Calculated properties

Ho4Ni2InGe4 (space group C2/m, no. 12); PBE; volume per atom: 19.8 Å³ per atom; vs experiment: volume 19.50 Å³/atom (293 K, diffraction)
Hf2Zr4CP5 (space group P3m1); SevenNet-0 (machine-learned potential); shear modulus (VRH average): 66.12 GPa; E_VRH: 171.4 GPa; C11: 226.0 GPa; C12: 83.83 GPa; C13: 112.6 GPa; C33: 191.7 GPa
MnSb2F12, sheet; r2SCAN; magnetization M: 0.33 μB/atom
In3As2Sb (space group I-4m2); MACE-MPA-0 (machine-learned potential); volume per atom: 31.8 Å³ per atom
CoCu (space group Pmmn, no. 59), on the lattice of PtCu; RPBE; DOS within ~0.2 eV of E_F: 1.012 states/eV per atom; spin polarization near the Fermi level: -68.15 %; maximum local spin moment: 1.802 Bohr magnetons
211 MAX phase vanadium aluminum carbide, +2% uniaxial strain along [0001]; revTPSS; DOS within ~0.2 eV of E_F: 0.559 states/eV per atom
Mg3CdS4 (space group Pm-3m, no. 221); PET-OMat-S (machine-learned potential); frequency of the lowest Γ-point optical mode (negative values denote imaginary frequencies): 72.51 cm^-1
SbB7N8 (space group Cm, no. 8), +1.5% uniaxial strain along [010]; GFN1-xTB (tight binding); E(ε) − E(0): 4.865 meV/atom; σ (uniaxial, tension positive): 9.363 GPa
Ag3Cu3SnSb (space group Pmm2); PBEsol; volume per atom: 16.4 Å³ per atom
titanium monosilicide (space group Cmmm, no. 65), +1.6% uniaxial strain along [001], other dimensions held; PBEsol; DOS within ~0.2 eV of E_F: 0.570 states/eV per atom; E(ε) − E(0): 2.580 meV/atom; σ (uniaxial, tension positive): 4.001 GPa
GeSi2N4 (space group Pm, no. 6), -1.2% biaxial strain in the (100) plane; PBE; conduction-band effective mass: 0.42 m₀
GST-225 (space group Cm, no. 8), -1.5% uniaxial strain along [001]; PET-MAD-S 1.6 (machine-learned potential); volume per atom: 31.5 Å³ per atom
GeSiC2 (space group P3m1), -1% biaxial strain in the (0001) plane; PET-OMat-S+D3(BJ) (machine-learned potential); E(ε) − E(0): 3.694 meV/atom; mean in-plane stress σ_∥ (positive = tensile): -5.454 GPa
c-boron nitride; PBE0; computed smallest valence-to-conduction band gap at the same k-point: 11.32 eV; vs experiment: BN (hexagonal (h-BN), P63/mmc): smallest direct gap 6.4 eV (film, 300 K, photocurrent spectroscopy)
LaTiAl2O6 (space group P4/mmm, no. 123); PBE; mass density: 5.443 g/cc; ⟨d_NN⟩: 1.989 Å; lattice constant a: 3.735 Å; unit cell dimension c: 7.364 Å; average Ti-site bond length (12 nearest neighbors): 2.583 Å
Mg4ZnO5 (space group I4/m, no. 87), +1% biaxial strain in the (001) plane; rigid-ion Morse (force field); E(ε) − E(0): 1.846 meV/atom; mean in-plane stress σ_∥ (positive = tensile): 3.059 GPa
strontium nitride chloride (space group R-3m, no. 166), +2% biaxial strain in the (0001) plane, other dimensions held; PBEsol; ⟨d_NN⟩: 2.757 Å; shortest center-to-vertex distance in the Cl coordination polyhedron: 3.133 Å; longest Cl bond length in the first coordination shell: 3.133 Å
thoria (space group I41/amd, no. 141); PBEsol; static dielectric constant ε_0: 12.7; vs experiment: ThO2 (phase not stated): static permittivity 18.9 (298 K, at 0.3 MHz)
Ta4Nb4SiCN4 (space group C222, no. 21); PBEsol; volume per atom: 12.8 Å³ per atom
Nb2TiVSi4 (space group Pmm2, no. 25), +2.4% uniaxial strain along [100]; PBEsol; DOS within ~0.2 eV of E_F: 0.539 states/eV per atom; E(ε) − E(0): 1.553 meV/atom; σ (uniaxial, tension positive): 0.631 GPa
TaMoSe3Te (space group P3m1, no. 156); LDA (remark: doubtful: it includes the strain energy of another functional's geometry); enthalpy of formation: -0.61 eV/atom
WMo2Pt6 (space group C2/m, no. 12), -0.8% uniaxial strain along [001]; EAM (force field); volume per atom: 15.6 Å³ per atom
GeSi3O8 (space group C2/m, no. 12), -0.8% biaxial strain in the (001) plane; PBEsol; volume per atom: 8.2 Å³ per atom
4H-silicon carbide, -1.6% biaxial strain in the (0001) plane; PBE; volume per atom: 10.2 Å³ per atom; vs experiment: unstrained SiC (27-layer polytype, R3m): volume 10.34 Å³/atom (diffraction)
Sc4Ni7Ga6 (space group Im-3m, no. 229); PBE; volume per atom: 14.7 Å³ per atom
Ti6AlSiC4 (space group P-6m2, no. 187); LDA; DOS within ~0.4 eV of E_F: 0.309 states/eV per atom
AgCuSn (space group I4mm, no. 107); r²SCAN+SOC; DOS within ~0.2 eV of E_F: 0.285 states/eV per atom; mean carrier speed at the Fermi energy: 10.66 10⁵ m/s
Mg2CdGe3O6 (space group Cm, no. 8); PBE0@PBE; computed bandgap: 3.00 eV
3R-tantalum(IV) sulfide (space group R3m, no. 160); optB88-vdW; DOS within ~0.2 eV of E_F: 0.773 states/eV per atom; mean carrier speed at the Fermi energy: 2.582 10⁵ m/s
NaLiSiH6 (space group F-43m, no. 216), +0.5% uniaxial strain along [111]; PBE; lattice constant a: 7.064 Å; mass density: 1.207 g/cc; ⟨d_NN⟩: 1.740 Å; shortest center-to-vertex distance in the Li coordination polyhedron: 1.924 Å; longest Li bond length in the first coordination shell: 1.929 Å; average Poisson strain: -0.102 %
Tl3Mg (space group P63/mmc, no. 194); LDA; lattice constant a: 6.603 Å; unit cell dimension c: 5.339 Å; mass density: 10.50 g/cc; ⟨d_NN⟩: 3.265 Å; shortest center-to-vertex distance in the Mg coordination polyhedron: 3.268 Å; longest Mg bond length in the first coordination shell: 3.302 Å
MgZn7Te8 (space group Pm, no. 6), +2.4% uniaxial strain along [100], other dimensions held; PBEsol; hole effective mass m_h* harmonically averaged over directions: 0.228 m₀; E(ε) − E(0): 3.625 meV/atom; σ (uniaxial, tension positive): 1.777 GPa